{"formula": "Nb2W2CN3", "sg": "Pm", "case": "Mo substituting for W (next to 2 C and 4 N), 1 in 6", "xc": "PBEsol", "a-axis lattice constant [angstrom]": 5.670, "cell parameter along the b axis [angstrom]": 2.908, "cell length c [angstrom]": 5.784, "⟨d_NN⟩ (dopant site, 6-fold coordination) [angstrom]": 2.203, "lattice volume change on a per-atom basis [%]": -0.083}
{"formula": "spinel TiS2", "observed": "TiS2 (P-3m1): density 3.22 g/cm³ (293 K)", "xc": "PBE", "a-axis lattice constant [angstrom]": 9.820, "ρ_calc [g/cm³]": 3.142, "avg. NN distance r_NN [angstrom]": 2.434, "shortest interatomic distance [angstrom]": 2.434}
{"formula": "Au4Cu", "sg": "R-3m", "xc": "PBE", "a-axis lattice constant [angstrom]": 2.902, "cell length c [angstrom]": 34.85}
{"formula": "NbMoS2Se2", "sg": "P-6m2", "case": "Cr incorporated on the Mo sublattice, 1 in 4", "xc": "r2SCAN+rVV10", "a-axis lattice constant [angstrom]": 3.316, "cell length c [angstrom]": 12.56, "⟨d_NN⟩ (dopant site, 6-fold coordination) [angstrom]": 2.456, "lattice volume change on a per-atom basis [%]": -0.913}
{"formula": "MoNi3", "sg": "Pmmn", "observed": "a = 4.228, b = 5.064, c = 4.448 Å (diffraction, on the paper's own axes)", "xc": "PBE", "a-axis lattice constant [angstrom]": 4.237, "cell parameter along the b axis [angstrom]": 5.030, "cell length c [angstrom]": 4.464, "ρ_calc [g/cm³]": 9.498, "avg. NN distance r_NN [angstrom]": 2.508, "shortest interatomic distance [angstrom]": 2.501}
{"formula": "PtSeTe", "sg": "P3m1", "case": "Sb incorporated on the Pt sublattice, 1 in 9", "xc": "rev-vdW-DF2", "a-axis lattice constant [angstrom]": 3.960, "cell length c [angstrom]": 5.129, "⟨d_NN⟩ (dopant site, 6-fold coordination) [angstrom]": 2.857, "lattice volume change on a per-atom basis [%]": 2.468}
{"formula": "LaBiGa2O6", "sg": "R3", "xc": "PBE", "a-axis lattice constant [angstrom]": 5.598, "cell length c [angstrom]": 13.65}
{"formula": "CSi3", "sg": "R3m", "xc": "PBEsol", "a-axis lattice constant [angstrom]": 3.309, "cell length c [angstrom]": 17.98, "ρ_calc [g/cm³]": 2.812, "avg. NN distance r_NN [angstrom]": 2.013, "shortest interatomic distance [angstrom]": 1.906}
{"formula": "zinc-blende InSb", "sg": "F-43m", "observed": "a = 6.48 Å (300 K), density 5.775 g/cm³ (298 K)", "xc": "PBE", "a-axis lattice constant [angstrom]": 6.636, "ρ_calc [g/cm³]": 5.376, "avg. NN distance r_NN [angstrom]": 2.874, "shortest interatomic distance [angstrom]": 2.874}
{"formula": "anti-CdI2-type Ag2O", "case": "Hg incorporated on the Ag sublattice, 1 in 18", "xc": "r2SCAN", "a-axis lattice constant [angstrom]": 3.184, "cell length c [angstrom]": 4.910, "⟨d_NN⟩ (dopant site, 3-fold coordination) [angstrom]": 2.334, "lattice volume change on a per-atom basis [%]": 1.020}
{"formula": "TaNbN", "sg": "P3m1", "xc": "PBEsol", "a-axis lattice constant [angstrom]": 3.095, "cell length c [angstrom]": 4.808, "ρ_calc [g/cm³]": 11.98, "avg. NN distance r_NN [angstrom]": 2.152, "shortest interatomic distance [angstrom]": 2.151}
{"formula": "MoReS3Te", "sg": "P3m1", "xc": "PBE+D3(BJ)", "a-axis lattice constant [angstrom]": 3.172, "cell length c [angstrom]": 12.68}
{"formula": "TiIrO4", "sg": "Cmmm", "xc": "PBE", "a-axis lattice constant [angstrom]": 6.485, "cell parameter along the b axis [angstrom]": 6.532, "cell length c [angstrom]": 3.091}
{"formula": "rock-salt ScN", "sg": "Fm-3m", "observed": "a = 4.509 Å (diffraction)", "xc": "PBE", "a-axis lattice constant [angstrom]": 4.518}
{"formula": "ordered Hg0.5Zn0.5Te", "sg": "P3m1", "xc": "PBE", "a-axis lattice constant [angstrom]": 4.525, "cell length c [angstrom]": 7.471, "ρ_calc [g/cm³]": 6.533, "avg. NN distance r_NN [angstrom]": 2.737, "shortest interatomic distance [angstrom]": 2.684}
{"formula": "rock-salt ScSe", "observed": "a = 5.437 Å (diffraction)", "xc": "PBEsol", "a-axis lattice constant [angstrom]": 5.393, "ρ_calc [g/cm³]": 5.249, "avg. NN distance r_NN [angstrom]": 2.696, "shortest interatomic distance [angstrom]": 2.696}
{"formula": "HfTi3N4", "sg": "R-3m", "case": "Sn substituting for Ti (site 2 of 2), 1 in 12", "xc": "PBE", "a-axis lattice constant [angstrom]": 3.100, "cell length c [angstrom]": 29.96, "⟨d_NN⟩ (dopant site, 6-fold coordination) [angstrom]": 2.190, "lattice volume change on a per-atom basis [%]": 2.331}
{"formula": "half-Heusler TaFeSb", "observed": "a = 5.938 Å (cubic half-Heusler, ceramic, powder XRD)", "xc": "r2SCAN", "a-axis lattice constant [angstrom]": 5.917}
{"formula": "HfNiSi2", "sg": "Pmn21", "case": "Al substituting for Ni, 25% Al", "xc": "PBEsol", "a-axis lattice constant [angstrom]": 3.815, "cell parameter along the b axis [angstrom]": 5.725, "cell length c [angstrom]": 5.372, "⟨d_NN⟩ (dopant site, 7-fold coordination) [angstrom]": 2.602, "lattice volume change on a per-atom basis [%]": 5.513}
{"formula": "CaCd2P2", "sg": "P-3m1", "observed": "a = 4.277, c = 7.031 Å (CaAl2Si2 type, X-ray diffraction)", "xc": "r2SCAN", "a-axis lattice constant [angstrom]": 4.291, "cell length c [angstrom]": 7.047}
{"formula": "Nb2W3", "sg": "I4/mmm", "xc": "r2SCAN", "a-axis lattice constant [angstrom]": 3.207, "cell length c [angstrom]": 16.17}
{"formula": "gray tin (Sn)", "case": "As substitutional, 1 in 32", "xc": "PBEsol", "a-axis lattice constant [angstrom]": 6.527, "⟨d_NN⟩ (dopant site, 4-fold coordination) [angstrom]": 2.740, "lattice volume change on a per-atom basis [%]": -0.469}
{"formula": "cubic GeTe", "observed": "a = 6.01 Å (rocksalt), density 6.19 g/cm³ (β, cubic)", "xc": "PBEsol", "a-axis lattice constant [angstrom]": 5.887, "ρ_calc [g/cm³]": 6.519, "avg. NN distance r_NN [angstrom]": 2.943, "avg. distance from Te to its 6 NNs [angstrom]": 2.943}
{"formula": "BaNi2P4", "sg": "I4/mmm", "xc": "PBEsol", "a-axis lattice constant [angstrom]": 6.509, "cell length c [angstrom]": 5.707}